Crystal & Space group & System & Method & Atomic volume [Å³ per atom] & observed \\
\hline
BaCaLuAsO$_{6}$ & P4/nmm & - & MACE-MPA-0 (machine-learned potential) & 13.1 & - \\
Ba2SrCaTi4O12 & I4/mmm & +2% biaxial strain in the (110) plane & rigid-ion Morse (force field) & 12.5 & - \\
WSn$_{3}$S$_{8}$ & R-3m & -2.4% biaxial strain in the (0001) plane & GGA-PBE & 23.3 & - \\
L12 Pd$_{3}$Fe & - & - & GGA-PBE & 14.7 & - \\
ferberite (FeWO$_{4}$) & P2/c & - & MACE-MPA-0 (machine-learned potential) & 12.1 & volume = 11.26 Å³/atom (diffraction) \\
Ga$_{3}$P$_{2}$As & P3m1 & at 8 GPa & GFN1-xTB (tight binding) & 20.8 & - \\
ordered Ga$_{0.5}$Al$_{1.5}$O$_{3}$ & R3 & - & GGA-PBE & 9.0 & - \\
FeZnSn$_{8}$ & C222 & - & GGA-PBE & 24.5 & - \\
HfNiGe & P4/nmm & - & GGA-PBE & 15.7 & - \\
CaZn$_{2}$As$_{2}$ & P-3m1 & - & PET-MAD-S 1.6 (machine-learned potential) & 20.8 & volume = 21.03 Å³/atom (diffraction) \\
Ni2CuInBi & P3m1 & - & SevenNet-0 (machine-learned potential) & 17.4 & - \\
Zr$_{3}$C$_{2}$ & P6$_{3}$/mmc & at 4 GPa & GGA-PBEsol & 15.0 & - \\